When L12 Pd3Ti [Pm-3m, #221] (-1.6% strain applied along the [001] axis) is calculated with MEAM (force field), the volume is 14.9 Å³ per atom. In the lab, unstrained Pd3Ti (Pm-3m) shows a volume of 13.94 Å³/atom (diffraction).

When tetragonal CMo2NTa2 [I-4m2, #119] is calculated with r2SCAN, the lowest optical phonon at the zone centre (negative if imaginary) is 147.1 cm⁻¹.

We ran WC on MoWC2 [P-6m2] and found that its volume is 10.3 Å³ per atom.

When AlN [F-43m] is calculated with PET-OMAD-S (machine-learned potential), the Vickers hardness (empirical estimate) is 17.32 GPa, the longitudinal speed of sound in a polycrystal is 10.35 km/s, the transverse speed of sound in a polycrystal is 5.948 km/s and the elastic Debye temperature is 898.3 K. When AlN (hexagonal, P63mc) is measured, the microindentation hardness is 12 GPa. When AlN (wurtzite, P63mc) is measured, the longitudinal speed of sound is 10127 m/s, the transverse speed of sound is 6333 m/s and the Debye temperature is 1150 K.

When tetragonal GaInN2 [P-4m2, #115] (biaxially strained by +2% in the (110) plane) is calculated with PBEsol, the lattice constant a is 3.331 Å, the lattice constant c is 4.882 Å, the density is 6.524 g/cm³, the mean distance to the nearest neighbour is 2.026 Å, the shortest distance from Ga to its first shell of neighbours is 1.983 Å and the longest distance from Ga to its first shell of neighbours is 1.983 Å.

When tetragonal AlGaLi2Te4 [I-4, #82] is calculated with r2SCAN (remark: doubtful: it includes the strain energy of another functional's geometry), the formation energy is -0.80 eV per atom.

When cubic CaCl2 [Fm-3m, #225] is calculated with PBEsol, the volume is 24.2 Å³ per atom. Experimentally, CaCl2 (Pnnm) has a volume of 28.09 Å³/atom (diffraction).

We ran PBE+D3 on monoclinic MgSe2Zn [Cm, #8] and found that its volume is 24.9 Å³ per atom.